τ-Sc2Ni21B6: calculated and measured properties

### Volume
| source | value | notes |
|---|---|---|
| DFT (r2SCAN) | 9.88 Å³/atom | calculated |
| DFT (PBE) | 10.11 Å³/atom | calculated |
| experiment | 10.25 Å³/atom | 293 K, diffraction |

### Lattice constant a
| source | value | notes |
|---|---|---|
| DFT (PBE) | 10.54 Å | calculated |
| experiment | 10.585 Å | 298 K |
| experiment | 10.594 Å | 293 K, diffraction |
| experiment | 10.56 Å | Cr23C6 type |